PBE+D3(BJ) run on HfTiCl₈ [P2], -1.5% axial strain in the [001] direction finished: lattice constant a = 6.051 Å, lattice constant b = 7.376 Å, lattice constant c = 6.139 Å, density = 3.227 g/cm³, mean distance to the nearest neighbour = 2.319 Å, shortest distance from Cl to its first shell of neighbours = 2.182 Å
PBE run on YInAlN3 [P21], +3.6% shear strain between [100] and [010] finished: electron effective mass = 0.39 m_e
r2SCAN run on Be₃MgO₄ [I4̄2m], under biaxial strain of -1% in the (100) plane finished: volume = 8 Å³/atom
PBE run on TlNbC2 [P63mc] finished: density = 8.079 g/cm³, mean distance to the nearest neighbour = 2.085 Å, lattice constant a = 3.606 Å, lattice constant c = 11.73 Å, mean distance from the Tl site to its 4 nearest neighbours = 2.340 Å
PBEsol run on AuTe2I [Pmma], +1.2% biaxial strain in the (001) plane (remark: doubtful) finished: density of states within about 0.2 eV of the Fermi level = 0.116 states/eV per atom
PBE run on Ba₂CuTlO₅ [P4/mmm], under biaxial strain of +2% in the (001) plane (remark: doubtful) finished: density of states within about 0.2 eV of the Fermi level = 0.720 states/eV per atom
PBE run on GeHf₂N₄ [Pm] finished: calculated smallest direct gap = 1.349 eV
MACE-MPA-0 (machine-learned potential) run on Al₂PAs [P4̄m2], with the lattice vectors of Ga₂PAs (remark: without LO-TO splitting) finished: highest zone-center phonon = 378 cm-1
revPBE run on FeCo₂Te₄ [C2/m] finished: density of states within about 0.2 eV of the Fermi level = 0.732 states/eV per atom, spin polarisation near the Fermi level = -21.38 %, largest spin moment on one atom = 1.555 μB
PBEsol run on Cu₂GaAlO₄ [P3̄m1], under biaxial strain of +1.2% in the (0001) plane finished: lattice constant a = 2.947 Å, lattice constant c = 11.32 Å, density = 5.617 g/cm³, mean distance to the nearest neighbour = 1.877 Å, shortest distance from Cu to its first shell of neighbours = 1.846 Å, longest distance from Cu to its first shell of neighbours = 1.851 Å
MACE-MPA-0 (machine-learned potential) run on AgCuCoSn [F4̄3m] (remark: without LO-TO splitting) finished: highest zone-center phonon = 178 cm-1
r2SCAN+rVV10 run on PbSiCSn [R3m], [11̄00], [0001] shear strain component = +1.5% finished: mean distance to the nearest neighbour = 2.229 Å, shortest distance from C to its first shell of neighbours = 1.904 Å, longest distance from C to its first shell of neighbours = 1.905 Å
PBE run on Ni₄GeSi₃ [Pm] finished: lattice constant a = 5.208 Å, lattice constant b = 3.415 Å, lattice constant c = 5.675 Å, density = 6.444 g/cm³, mean distance to the nearest neighbour = 2.303 Å, β of the conventional cell = 90.04 °
PBEsol run on TiHf₃C₃N [R3m], (0001)-plane biaxial strain: +1%, cell clamped out of plane finished: density of states within about 0.2 eV of the Fermi level = 0.195 states/eV per atom, energy relative to the unstrained cell = 4.433 meV/atom, mean in-plane stress, positive in tension = 6.204 GPa
PBEsol run on PtNi₃Ge₄ [Pm] finished: density of states within about 0.2 eV of the Fermi level = 0.330 states/eV per atom
SevenNet-l3i5 (machine-learned potential) run on Ag3Cu2Cl5 [C2/m], -2% biaxial strain in the (010) plane finished: energy relative to the unstrained cell = 1.546 meV/atom, mean in-plane stress, positive in tension = -0.534 GPa
PBE run on ZrTa3Si4 [Pm], +5.4% shear strain between [001] and [010] finished: calculated band gap = 0.0 eV
r2SCAN run on ZrTi₂N₃ [Immm], under biaxial strain of +1% in the (001) plane finished: longest distance from Zr to its first shell of neighbours = 2.239 Å, strain normal to the (001) plane = -0.632 %
SevenNet-l3i5 (machine-learned potential) run on Hf2Zr2CN2 [R3m], -0.75% biaxial strain in the (0001) plane finished: volume = 14 Å³/atom
PBE run on half-Heusler YPdBi [F4̄3m] (remark: doubtful: so small a gap may close between the k-points) finished: calculated band gap = 0.1 eV [experiment: band gap = 0.1 eV (4.6 K, scanning tunnelling spectroscopy)]
PBEsol run on Cu6AlSi [Pmm2] finished: formation energy = -0.2 eV/atom
PBEsol run on AlBiFe₂O₆ [R3], -3% axial strain in the [0001] direction finished: calculated smallest direct gap = 0.451 eV
AM05 run on Nb₂AsP [Imm2], under biaxial strain of +1% in the (001) plane finished: energy relative to the unstrained cell = 3.429 meV/atom, mean in-plane stress, positive in tension = 3.503 GPa
GFN1-xTB (tight binding) run on fcc Ag finished: shear modulus (Hill average) = 21.96 GPa, Young's modulus (Hill average) = 61.86 GPa, elastic constant C11 = 130.5 GPa, elastic constant C12 = 103.2 GPa, elastic constant C44 = 30.19 GPa, Poisson's ratio (Hill average) = 0.408 [experiment: shear modulus = 30.3 GPa (fcc), Young's modulus = 82.7 GPa (293 K, isotropic aggregate), C11 = 120 GPa (fcc, single crystal, 298 K), C12 = 89.7 GPa (fcc, single crystal, 298 K), C44 = 45.5 GPa (cubic, single crystal, 298 K, adiabatic), Poisson's ratio = 0.38 (298 K)]
SevenNet-l3i5+D3(BJ) (machine-learned potential) run on AgYF₂I₂ [R3m] finished: volume = 26 Å³/atom
PBE run on BVC₂ [R3m] finished: volume = 9 Å³/atom
PET-OMat-S (machine-learned potential) run on YAg₃B [Pm3̄m] finished: formation energy = 0.1 eV/atom
PBEsol run on SrPbTi2O6 [I4mm], -2.25% uniaxial strain along [001] finished: lattice constant a = 5.532 Å, lattice constant c = 7.805 Å, density = 6.765 g/cm³, mean distance to the nearest neighbour = 2.050 Å, shortest distance from Ti to its first shell of neighbours = 1.843 Å, mean transverse strain = 0.509 %
MACE-MPA-0 (machine-learned potential) run on Ti₂TaWN₄ [P3m1] finished: volume = 10 Å³/atom
r2SCAN run on ZrC [P6₃/mmc], at 5 GPa finished: change in volume = -2.100 %
PBE run on Y₂InN₃ [C2/c] (remark: doubtful: it includes the strain energy of another functional's geometry) finished: energy relative to the Immm order = 1.933 meV/atom
SCAN run on MoReSe4 [P-6m2] finished: density of states within about 0.2 eV of the Fermi level = 0.508 states/eV per atom